Computed values

formula & space group & case & method & remark & result & experimental value \\
\hline
Hg2Zn2MgTe5 & Cm, no. 8 & - & PBE0 & - & theoretical band gap 1.88 eV & - \\
AlSb & Cmcm, no. 63 & - & PET-OMAD-S (machine-learned potential) & - & volume 23.1 Å³ per atom & AlSb (F-43m): volume 28.86 Å³/atom (diffraction) \\
Ta5Nb4 & I4/mmm & - & PBEsol & - & energy of formation 0.00 eV per atom & - \\
GaRh6Zr & P4/mmm, no. 123 & - & r²SCAN & - & density of states within about 0.2 eV of the Fermi level 0.743 states/eV per atom & - \\
SrMgIn2Ga2 & P-3m1 & - & SCAN & - & density of states within about 0.2 eV of the Fermi level 0.449 states/eV per atom & - \\
Sn6AuCu3 & R-3m, no. 166 & - & BLYP & doubtful: it includes the strain energy of another functional's geometry & energy of formation 0.13 eV per atom & - \\
BaBiO3 & Pm-3m & at 2 GPa & LAK & - & density of states within about 0.2 eV of the Fermi level 0.152 states/eV per atom & - \\
Co5Pt6Si & Cmmm, no. 65 & - & PBEsol & - & energy of formation -0.18 eV per atom & - \\
GaHg2AuTe4 & I-4, no. 82 & - & MACE-MPA-0 (machine-learned potential) & without LO-TO splitting & top optical phonon 165 cm⁻¹ & - \\
NiCo2Fe4Mn & I4/mmm, no. 139 & - & rMS-RPBEl & - & theoretical band gap 0.00 eV & - \\
face-centered cubic Ni & - & ε_[111] = +0.75%, uniaxial & BLYP & - & density of states within about 0.2 eV of the Fermi level 1.686 states/eV per atom; mean Fermi velocity 2.769 10⁵ m/s; spin polarisation near the Fermi level -80.45 %; largest spin moment on one atom 0.622 μB & unstrained Ni (fcc, Fm-3m): ordered moment 0.6 μB (for Ni, 0 K, neutron diffraction) \\
C6H6N2O2Te & P-1 & -1% biaxial strain in the (001) plane & DD-r²SCANH & - & theoretical smallest direct gap 4.191 eV & - \\
Al5Ga3N8 & C222 & +1.5% uniaxial strain along [100], other dimensions held & HSE06+BSE & - & refractive index at 589 nm with excitons 2.402 & - \\
Mg3Be2SSe4 & I-4m2, no. 119 & - & PET-MAD-S 1.6 (machine-learned potential) & - & shear modulus (Hill average) 27.01 GPa; Young's modulus (Hill average) 70.18 GPa; elastic constant C11 104.2 GPa; elastic constant C12 22.11 GPa; elastic constant C13 44.29 GPa; elastic constant C33 95.95 GPa & - \\
TaCr2TiC2 & P63/mmc, no. 194 & - & PBEsol & - & energy of formation -0.32 eV per atom & - \\
C12H14Ru & P212121, no. 19 & at 1.5 GPa & r²SCAN+D3(BJ) & doubtful: two programs disagree under rVV10 & change in volume -8.349 % & - \\
Sc2SSeTe & Pm, no. 6 & - & N12-SX & - & theoretical smallest direct gap 1.051 eV & - \\
TiLi4S4 & I-42m, no. 121 & - & r²SCAN & - & hole mass (harmonic mean over directions) 1.918 m_e; shear modulus (Hill average) 14.84 GPa; Young's modulus (Hill average) 37.63 GPa; elastic constant C11 60.09 GPa; elastic constant C12 13.72 GPa & - \\
HfBaS4 & C2/c, no. 15 & - & PBEsol & - & volume 28.9 Å³ per atom & - \\
SnTl2Cl6 & Fm-3m, no. 225 & +1.5% equibiaxial strain in (001) & MS2 & - & theoretical smallest direct gap 3.059 eV & - \\
Ca2TaO3 & Immm & at 16 GPa & AM05 & - & density of states within about 0.2 eV of the Fermi level 0.334 states/eV per atom & - \\
NbTa & Pmm2, no. 25 & - & HISS & - & density of states within about 0.2 eV of the Fermi level 1.103 states/eV per atom & - \\
scheelite WSrO4 & - & -3.6% equibiaxial strain in (110) & PBEsol & - & volume 13.8 Å³ per atom & - \\
Zr3C2 & P4/mbm, no. 127 & lattice fixed to that of Zr3B2 & HSE06 & - & theoretical band gap 0.00 eV & - \\